With PET-OMat-S (machine-learned potential), we obtain for ScAg4Sn (#216) a formation energy of -0.1 eV/atom.

Calculations on AgAuF4 (silver tetrafluoroaurate) (#47) (1/1 superlattice) with PBEsol+D3 (remark: doubtful: it includes the strain energy of another functional's geometry) yield a formation energy of -0.8 eV/atom.

Calculations on K2BiSbS2Te2 (Pm) (1 + 1 superlattice) with GGA-PBEsol yield a formation energy of -0.6 eV/atom.

Measurements on Cu2GeS3 (Cc) find a formation enthalpy of -214 kJ/mol (by electromotive force measurements). Calculations on Cu2GeS3 (copper germanium sulfide) (#44) with vdW-DF (remark: doubtful: it includes the strain energy of another functional's geometry) yield a formation energy of -0.4 eV/atom.

Calculations on 1T-tantalum diselenide with MS2 (remark: doubtful: it includes the strain energy of another functional's geometry) yield a formation energy of -0.8 eV/atom.

Calculations on Ni4In3Sn3 (#10) (1/1 superlattice) with LAK (remark: doubtful: it includes the strain energy of another functional's geometry) yield a formation energy of 0.0 eV/atom.

Calculations on VPdPt4 (#12) with GGA-PBEsol yield a formation energy of -0.3 eV/atom.

With GGA-PBEsol, we obtain for CsSrSb (#129) a formation energy of -0.8 eV/atom.

With GGA-PBEsol, we obtain for Co2ZrSiGe (#65) (1/1 superlattice) a formation energy of -0.7 eV/atom.

Calculations on LiCuAl2Se4 (#82) with r²SCAN+D4 (remark: doubtful: it includes the strain energy of another functional's geometry) yield a formation energy of -1.0 eV/atom.

With r²SCAN, we obtain for Ir2CoNi (I-4m2) a formation energy of 0.1 eV/atom.

With GGA-PBEsol, we obtain for MgZrO3 (magnesium zirconate) (#161) a formation energy of -3.2 eV/atom.

Calculations on La2Lu2SiGeO (#107) (1/1 superlattice) with optPBE-vdW (remark: doubtful: it includes the strain energy of another functional's geometry) yield a formation energy of -1.4 eV/atom.

With SevenNet-0 (machine-learned potential), we obtain for WCo5 (#65) a formation energy of -0.1 eV/atom.

Calculations on YPt2Ge (#194) with SCAN+rVV10 (remark: doubtful: it includes the strain energy of another functional's geometry) yield a formation energy of -1.2 eV/atom.

With rSCAN, we obtain for Ta6AlGa (Amm2) (1 + 1 superlattice) a formation energy of -0.2 eV/atom.

Calculations on W3Ge (#223) with PET-MAD-S 1.6 (machine-learned potential) yield a formation energy of 0.2 eV/atom.

With WC, we obtain for MoAs (molybdenum monoarsenide) (#109) (remark: doubtful: it includes the strain energy of another functional's geometry) a formation energy of -0.2 eV/atom.

Calculations on Mg3ZnSe2Te2 (#25) with HSE yield a formation energy of -1.1 eV/atom.

Calculations on Sn2Sb2O4ICl (Amm2) with GGA-PBEsol (remark: doubtful: it relaxed to a cell whose proportions differ from the given one's by over 8%) yield a formation energy of -1.2 eV/atom.

Experimentally, Bi2O3 (P21/c) has a formation enthalpy of -573.9 kJ/mol. With SevenNet-0 (machine-learned potential), we obtain for Bi2O3 (bismuth oxide) (#164) a formation energy of -1.2 eV/atom.

Calculations on Sc3Ru2Fe (P4/mmm) with MACE-MPA-0 (machine-learned potential) yield a formation energy of -0.4 eV/atom.

Calculations on Ti4NiPt (#123) (1/1 superlattice) with GGA-PBEsol yield a formation energy of -0.5 eV/atom.

With PET-OMat-S (machine-learned potential), we obtain for AlYAg2 (#225) a formation energy of -0.3 eV/atom.

With GGA-PBEsol, we obtain for Ta2Cr3Co (#166) a formation energy of -0.1 eV/atom.

With GGA-PBEsol, we obtain for NaCuBrI (#156) a formation energy of -0.9 eV/atom.

With r²SCAN, we obtain for PtSnO (#29) a formation energy of -0.8 eV/atom.

Calculations on Zr6Al2BC (#225) (1/1 superlattice) with HSE (remark: doubtful: it includes the strain energy of another functional's geometry) yield a formation energy of -0.6 eV/atom.

Calculations on LaCuHg2 (#63) with r²SCAN yield a formation energy of -0.3 eV/atom.

Calculations on SmScP2 (#166) with PET-OMat-S (machine-learned potential) yield a formation energy of -1.5 eV/atom.

Calculations on Zr2HfTiSi4 (#6) (1/1 superlattice) with GGA-PBEsol yield a formation energy of -0.9 eV/atom.

With r²SCAN, we obtain for MgCdTeSe (#99) (2/2 superlattice) a formation energy of -0.8 eV/atom.